HSE gives the Au-Cu-Ag compound AuCu4Ag (#216) a V/N of 13.9 Å³ per atom. GGA-PBEsol predicts that MgSe (magnesium selenide) (#136) has a V/N of 27.3 Å³ per atom. r²SCAN predicts that Y4GaN5 (Immm) has a V/N of 13.7 Å³ per atom. PET-MAD-S 1.6 (machine-learned potential) gives SiSSe (#24) a V/N of 24.3 Å³ per atom. MACE-MPA-0 (machine-learned potential) predicts that Sr2IrSnN2 (strontium iridium tin nitride) (#47) has a V/N of 20.2 Å³ per atom. r²SCAN gives rhombohedral BaTiO3 (+2% biaxial strain parallel to (10-10)) a V/N of 13.4 Å³ per atom. When unstrained BaTiO3 (R3m) is measured, the volume is 12.83 Å³/atom (diffraction). GGA-PBEsol predicts that CuAgCoBr4 (I-4) (+1.5% uniaxial strain along [110]) has a V/N of 26.4 Å³ per atom. HSE gives In3SbP2As2 (Amm2) a V/N of 28.4 Å³ per atom. DFT-LDA gives Ag4SnSb (silver tin antimonide) (#99) a V/N of 19.4 Å³ per atom. rSCAN predicts that CsLiZnSe2 (cesium lithium zinc selenide) (#119) has a V/N of 26.0 Å³ per atom. optB86b-vdW gives ordered CdS0.5Se0.5 (#115) a V/N of 27.2 Å³ per atom. r²SCAN predicts that ordered PtSe0.25S0.75 (#121) has a V/N of 19.4 Å³ per atom. MS1 predicts that the Sr-Mg-Cu compound SrMg2Cu2 (#139) has a V/N of 22.2 Å³ per atom. PET-OMAD-S+D3(BJ) (machine-learned potential) predicts that NaLiIn2Te4 (sodium lithium indium telluride) (#82) has a V/N of 33.4 Å³ per atom. r²SCAN gives TaO (tantalum oxide) (#129) (+1.2% axial strain in the [001] direction) a V/N of 11.5 Å³ per atom. When unstrained TaO (Fm-3m) is measured, the volume is 10.81 Å³/atom (diffraction). BLYP predicts that LaYO4 (lanthanum yttrium oxide) (#8) has a V/N of 14.9 Å³ per atom. r²SCAN gives bcc Sr a V/N of 55.6 Å³ per atom. As measured, Sr (Fm-3m) has a volume of 56.32 Å³/atom (diffraction). optB86b-vdW gives HfZr5N6 (hafnium zirconium nitride) (#187) a V/N of 11.9 Å³ per atom. HSE predicts that Ga3Al2NSb4 (#160) has a V/N of 25.6 Å³ per atom. GGA-PBEsol gives the Os-Pt compound OsPt4 (#87) a V/N of 14.7 Å³ per atom. BEEF-vdW predicts that cubic antiperovskite Ca3GeO (+0.75% axial strain in the [001] direction) has a V/N of 21.7 Å³ per atom. Experiment gives unstrained Ca3GeO (Pm-3m) a volume of 21.14 Å³/atom (diffraction). HSE predicts that Al2B3As3Sb2 (#44) has a V/N of 19.0 Å³ per atom. r²SCAN predicts that ordered W0.5Mo0.5Ge2 (#123) has a V/N of 15.0 Å³ per atom. r²SCAN gives ordered Si0.5Ge0.5 (#69) a V/N of 22.6 Å³ per atom.